We ran DFT (LDA) on TaVSe5 (I4mm, #107) (under 6 GPa) and found that its average volume per atom is 22.6 A^3/atom.
We ran DFT-PBE on a sheet of BiScSeTe2 and found that its electron affinity is 4.64 eV.
When GeSiC2 (R3m, #160) is calculated with PBE0@PBE, the calculated lowest direct band-gap energy E_dir is 4.356 eV.
When LiC12 (P6/mmm) (+2.4% uniaxial strain along [1-100]) is calculated with GFN1-xTB (tight binding), the average volume per atom is 8.7 A^3/atom.
We ran rev-vdW-DF2 on Mo2SeTe3 (Imm2, #44) (biaxially strained by +2% in the (010) plane) and found that its average volume per atom is 25.2 A^3/atom.
When Mn3FeCu3O8 (P-1, #2) is calculated with DFT-r2SCAN, the highest spin magnetic moment among all atomic sites is 4.310 μB.
When 2H-SnS2 (P-3m1) (at 3 GPa) is calculated with DFT-HSE06, the calculated lowest direct band-gap energy E_dir is 2.235 eV. Experiment gives SnS2 (P-3m1) at ambient pressure a smallest direct gap of 2.88 eV (optical measurement).
When Sr2ZnMnAs3 (C2/m) is calculated with DFT-PBE, the highest spin magnetic moment among all atomic sites is 3.670 μB.